{"formula": "Rb₄MoSe₄", "sg": "#215", "xc": "GGA-PBE", "volume [Å³/atom]": 38}
{"formula": "Cd₂ZnS₂Se", "sg": "#119", "xc": "r²SCAN", "volume [Å³/atom]": 24}
{"formula": "matlockite-type BaFCl", "sg": "P4/nmm", "measured": "volume = 23.56 Å³/atom (diffraction)", "xc": "PET-MAD-S 1.6 (machine-learned potential)", "volume [Å³/atom]": 23}
{"formula": "HfTi2TaNb2N6", "sg": "Pmm2", "xc": "r²SCAN", "volume [Å³/atom]": 11}
{"formula": "M-type LuTaO4", "sg": "C2/c", "measured": "LuTaO4 (P2/c): volume = 11.92 Å³/atom (diffraction)", "xc": "SevenNet-0 (machine-learned potential)", "volume [Å³/atom]": 12}
{"formula": "MnFe2Pd3Ni6", "sg": "Pm", "xc": "GGA-PBEsol", "volume [Å³/atom]": 12}
{"formula": "corundum-type titanium(III) oxide", "measured": "volume = 10.53 Å³/atom (diffraction)", "xc": "MACE-MPA-0 (machine-learned potential)", "volume [Å³/atom]": 11}
{"formula": "LaScAl₂O₆", "sg": "#44", "xc": "GGA-PBE", "volume [Å³/atom]": 11}
{"formula": "Cd4Ca4As3PCl4", "sg": "P-6m2", "xc": "GGA-PBE", "volume [Å³/atom]": 29}
{"formula": "Al₂PSb", "sg": "#156", "xc": "r²SCAN", "volume [Å³/atom]": 25}
{"formula": "potassium pentafluoroaluminate", "sg": "#123", "measured": "volume = 16.45 Å³/atom (diffraction)", "xc": "GGA-PBEsol", "volume [Å³/atom]": 16}
{"formula": "BiSbSe₂Te", "sg": "#160", "xc": "PBE+D3(BJ)", "volume [Å³/atom]": 29}